We ran r²SCAN on tetragonal molybdenum zirconium titanium oxide (MoZrTi2O8) in No. 89 (under 1.5 GPa) and found that its net magnetization is 0.17 μB/atom.
When tetragonal potassium yttrium vanadium oxide (KYV2O7) in No. 123 is calculated with r²SCAN, the net magnetization is 0.00 μB/atom.
When tetragonal Ir-Fe-Co compound Ir12FeCo2 in No. 87 is calculated with r²SCAN, the net magnetization is 0.56 μB/atom.
We ran r²SCAN on Mn3FePdNi3 in P4mm and found that its net magnetization is 2.22 μB/atom.
When rhombohedral lead manganese telluride (Pb2MnTe4) in No. 166 is calculated with vdW-DF-cx, the net magnetization is 0.50 μB/atom.
We ran HSE06 on tetragonal Ti-Fe-Cd compound TiFe2Cd in No. 123 (remark: doubtful) and found that its net magnetization is 0.93 μB/atom.
We ran HSE06 on L12 uranium trialuminide (+0.75% uniaxial strain parallel to [001]) (remark: not the ground state) and found that its net magnetization is 0.70 μB/atom.
We ran r²SCAN on tetragonal Fe-Pt-Al compound Fe3Pt12Al in No. 123 (+1.5% equibiaxial strain in (001)) and found that its net magnetization is 0.33 μB/atom.
When GdNi4In in F-43m (on the lattice of UNi4In) is calculated with PBEsol, the net magnetization is 1.16 μB/atom. In the lab, unstrained GdNi4In (F-43m) shows a saturation moment per atom of 1.15 μB (powder, 2 K, SQUID magnetometry).
When tetragonal Mn-Co-Pt-Ni compound MnCo3Pt2Ni2 in No. 115 (under 4 GPa) is calculated with WC, the net magnetization is 1.30 μB/atom.
We ran rMS-RPBEl on monoclinic manganese titanium selenide (MnTi2Se4) in No. 12 (moments aligned in the same direction) and found that its net magnetization is 0.45 μB/atom.
When trigonal Eu2 O2 Se1 in No. 164 (+1.5% uniaxial strain parallel to [11-20]) is calculated with HSE06, the net magnetization is 2.40 μB/atom.
We ran r²SCAN on tetragonal Fe-Pt-Rh compound FePt2Rh in No. 119 and found that its net magnetization is 1.17 μB/atom.
We ran optPBE-vdW on TiAl5TaFe2 in Cm and found that its net magnetization is 0.18 μB/atom.
We ran r²SCAN on orthorhombic Fe-Pd-Ni compound FePd3Ni4 in No. 71 and found that its net magnetization is 0.93 μB/atom.
When hexagonal Nb-Co compound NbCo2 in No. 194 (-1.6% equibiaxial strain in (0001)) is calculated with PBEsol (remark: doubtful), the net magnetization is 0.03 μB/atom.